When Ni3PdIn4 (Im-3m) is calculated with MACE-MPA-0 (machine-learned potential), the E_form is -0.18 eV/atom. When In2AlP2Sb (Cm) is calculated with DFT (r2SCAN) (remark: without LO-TO splitting), the ω_max(Γ) is 414 cm^-1. We ran MACE-MPA-0 (machine-learned potential) on ZnPtO3 (R3c) and found that its volume is 11.0 Å^3/atom. We ran WC on Pb2Sn2SSe3 (Pmm2) (remark: without LO-TO splitting) and found that its ω_max(Γ) is 182 cm^-1. When LaFe2Ge2 (I4/mmm) is calculated with DFT-LDA, the calculated energy band gap is 0.00 eV. In experiments on it, the band gap is 0 eV (a metal, no gap). We ran DFT (r2SCAN) on Y2Co2RhSi (C2/m) and found that its volume is 15.8 Å^3/atom. When Cu2O (dicopper oxide) (P43212) is calculated with r2SCAN+rVV10, the volume is 12.4 Å^3/atom. When Cu2O (Pn-3m) is measured, the volume is 12.97 Å³/atom (diffraction). We ran DFT (r2SCAN) on ordered Hf0.25Zr0.75O2 (Pmm2) and found that its lowest optical-branch frequency at the BZ center (negative for an imaginary mode) is 20.04 cm^-1, its mean electronic dielectric constant ε∞ is 2.991 and its static refractive index n(0) averaged over directions is 1.729. When CaPt3B2 (P6/mmm) is calculated with DFT (r2SCAN), the D_calc is 12.81 g/cc, the average nearest-neighbor distance ⟨dNN⟩ is 2.414 Å, the lattice parameter along the a axis is 5.429 Å, the cell parameter along the c axis is 3.286 Å and the average nearest-neighbor distance at the 4-coordinate Pt site is 2.270 Å. We ran MS0 on CaAu2GaAl (I-4m2) and found that its density of states N(E) averaged over approximately EF ± 0.2 eV is 0.442 states/eV per atom. We ran DFT (r2SCAN) on NaLi2TaSSe3 (Cm) and found that its mean electronic dielectric constant ε∞ is 2.853 and its static refractive index n(0) averaged over directions is 1.689. When VMn3 (Pm-3m) is calculated with hybrid DFT (HSE06) (remark: without LO-TO splitting), the ω_max(Γ) is 367 cm^-1.